Computed values

AlCuSSe [I2₁2₁2₁], +2% biaxial strain parallel to (010) by DFT-HSE06 → calculated band gap 2.61 eV
Hf₂TaS₂Se₄ [Cm] by DFT-PBEsol → calculated band gap 0.00 eV
CdSiAs2 [Fdd2] by sX-LDA → calculated band gap 1.15 eV [measured: CdSiAs2 (I-42d): band gap = 1.55 eV]
AuCu₅Co₄Hf₆ [Amm2], under uniaxial strain of -0.8% in the [001] direction by r2SCAN+rVV10 → calculated band gap 0.00 eV
SnCu₂Te₃ [Imm2], (010) plane strained biaxially by +1.5%, remaining dimensions unchanged by DFT-r2SCAN → calculated band gap 0.00 eV
C4H5NO4S [P-1], +2% biaxial strain in the (100) plane by GW (G0W0 from r2SCAN) → calculated band gap 6.59 eV
CH₃Cl [Cmc2₁], pressurized to 3 GPa by optB88-vdW → calculated band gap 5.31 eV
TiPtO4 [C2/m] by rev-vdW-DF2 → calculated band gap 1.01 eV
Ti₂WTa₃C₆ [P3̄m1] by DFT-r2SCAN → calculated band gap 0.00 eV
Zr2PtS6 [P-3m1] by r2SCAN+rVV10 → calculated band gap 0.79 eV
KPbTa2O6 [Fm-3m], -2% uniaxial strain along [110] by OFR2 → calculated band gap 0.00 eV
Lu6O6SeS2 [P-31m] by LAK → calculated band gap 3.45 eV
Pb₂MgCaP₄ [Aem2] by DFT-HSE06 → calculated band gap 0.55 eV
Cu₃K₂Br₅ [C2/m] by DFT-PBEsol → calculated band gap 1.38 eV
InAl₂As₃ [Cmc2₁], under uniaxial strain of -0.75% in the [001] direction by TASK → calculated band gap 2.40 eV
CdBe₂Se₃ [Cc] by DFT-r2SCAN → calculated band gap 2.88 eV